With HSE06, we obtain for Ag3OsF8 (P2, monoclinic) a calculated direct band gap of 1.46 eV.
Calculations on C14H11AgN6O3 (P-1) with r2SCAN+rVV10 yield a calculated direct band gap of 1.81 eV.
Calculations on Li2Fe2Cl7 (C2/m, monoclinic) with HSE06 yield a calculated direct band gap of 1.08 eV.
Calculations on RbCaSb (P4/nmm, tetragonal) with HSE06 yield a calculated direct band gap of 2.39 eV, a calculated band gap including spin-orbit coupling of 2.18 eV and a calculated smallest same-k valence-to-conduction gap with SOC of 2.23 eV.
Calculations on MgMn2V4O12 (C2, monoclinic) with HSE06 yield a calculated direct band gap of 2.28 eV.
Calculations on Bi2V3(PO4)6 (P1, triclinic) with HSE06 yield a calculated direct band gap of 2.14 eV and a calculated band gap including spin-orbit coupling of 2.11 eV.
With r²SCAN, we obtain for Ra2CdB6O12 (R-3, rhombohedral) a calculated direct band gap of 5.33 eV and a calculated band gap including spin-orbit coupling of 4.93 eV.
Calculations on As2Te2O9 (Cc, monoclinic) with HSE06 yield a calculated direct band gap of 4.59 eV, a calculated band gap including spin-orbit coupling of 4.37 eV and a calculated smallest same-k valence-to-conduction gap with SOC of 4.50 eV.
With r2SCAN+U, we obtain for MgV2O2(BO3) (Pbam, orthorhombic) a calculated direct band gap of 0.37 eV.
With HSE06, we obtain for FrGdZnTe3 (Cmcm, orthorhombic) a calculated direct band gap of 2.11 eV and a calculated band gap including spin-orbit coupling of 1.88 eV.
With GW (G₀W₀@r2SCAN), we obtain for Sr2CaMoO6 (Pmmn, orthorhombic) a calculated direct band gap of 4.06 eV, a QP weight at the VBM of 0.74, a quasiparticle weight at the conduction band minimum of 0.78, a calculated band gap including spin-orbit coupling of 3.95 eV and a calculated smallest same-k valence-to-conduction gap with SOC of 4.06 eV. In experiments on Sr2CaMoO6 (P21/c), the band gap is 2.7 eV (powder, diffuse reflectance).
With HSE06, we obtain for C20H26FNO2 (P1, triclinic) a calculated direct band gap of 5.27 eV and a calculated band gap including spin-orbit coupling of 5.26 eV.
Calculations on bismuth telluride bromide (BiTeBr) (P3m1, trigonal) with HSE06 yield a calculated direct band gap of 1.72 eV, a calculated band gap including spin-orbit coupling of 0.62 eV and a calculated smallest same-k valence-to-conduction gap with SOC of 0.64 eV. In the lab, BiTeBr (P3m1) shows a smallest direct gap of 0.5 eV (295 K, absorption edge) and a band gap of 0.6 eV (polar trigonal layered, optical spectroscopy).
With HSE06, we obtain for K4Hf5O12 (P-3m1) a calculated direct band gap of 4.73 eV, a calculated band gap including spin-orbit coupling of 4.73 eV and a calculated smallest same-k valence-to-conduction gap with SOC of 4.73 eV.
With r²SCAN, we obtain for SrLa2IrO6 (P2_1/c, monoclinic) a calculated direct band gap of 0.38 eV.
With HSE06, we obtain for Rh2O3(II)-type indium sesquioxide a calculated direct band gap of 2.48 eV and a calculated band gap including spin-orbit coupling of 2.48 eV. Measurements on In2O3 (bixbyite, Ia-3) find a band gap of 2.9 eV (direct). Measurements on In2O3 (cubic, Ia-3) find a band gap of 2.8 eV (direct).
Calculations on C9H10N2O4 (P-1, triclinic) with HSE06 yield a calculated direct band gap of 2.99 eV and a calculated band gap including spin-orbit coupling of 2.99 eV.
With HSE06, we obtain for LiPuN2 (I4_1/amd, tetragonal) a calculated direct band gap of 0.26 eV.
With HSE06, we obtain for Na3PaI2Cl6 (C2/m) a calculated direct band gap of 2.19 eV, a calculated band gap including spin-orbit coupling of 1.75 eV and a calculated smallest same-k valence-to-conduction gap with SOC of 1.75 eV.
With HSE06, we obtain for RbKHgCl4 (P21/m) a calculated direct band gap of 4.11 eV, a calculated band gap including spin-orbit coupling of 4.10 eV and a calculated smallest same-k valence-to-conduction gap with SOC of 4.10 eV.
Calculations on AgCuAl2Te4 (I-4, tetragonal) with HSE06 yield a calculated direct band gap of 2.13 eV, a calculated band gap including spin-orbit coupling of 1.91 eV and a calculated smallest same-k valence-to-conduction gap with SOC of 1.91 eV.
With HSE06, we obtain for Na2Ag2CdCl6 (C2/m, monoclinic) a calculated direct band gap of 4.01 eV and a calculated band gap including spin-orbit coupling of 3.75 eV.
Calculations on C4H10N4O2 (P-1, triclinic) with r2SCAN+rVV10 yield a calculated direct band gap of 5.45 eV.
With HSE06, we obtain for Be2Am2SiO7 (P-42_1m, tetragonal) a calculated direct band gap of 3.29 eV.
Calculations on HgNpS2 (P-3m1, trigonal) with HSE06 yield a calculated direct band gap of 1.31 eV.
With HSE06, we obtain for Cs3SrPu2Br9 (P-3m1) a calculated direct band gap of 1.10 eV.
Calculations on K2U2PuSe6 (C2/m, monoclinic) with HSE06 yield a calculated direct band gap of 0.61 eV.
Calculations on CsGdHgS3 (Cmcm, orthorhombic) with HSE06 yield a calculated direct band gap of 3.03 eV and a calculated band gap including spin-orbit coupling of 3.00 eV.
Calculations on Cd3BeTe4 (I-42m, tetragonal) with HSE06 yield a calculated direct band gap of 2.07 eV, a calculated band gap including spin-orbit coupling of 1.77 eV and a calculated smallest same-k valence-to-conduction gap with SOC of 1.77 eV.
With HSE06, we obtain for α-Bi2O2(SeO3) a calculated direct band gap of 4.06 eV, a calculated band gap including spin-orbit coupling of 3.70 eV and a calculated smallest same-k valence-to-conduction gap with SOC of 3.75 eV.
Calculations on BaLaCuRuO6 (P1, triclinic) with HSE06 yield a calculated direct band gap of 2.56 eV.
Calculations on terbium aluminium borate (TbAl3(BO3)4) (R32, rhombohedral) with HSE06 (remark: 4f levels left out) yield a calculated direct band gap of 7.48 eV.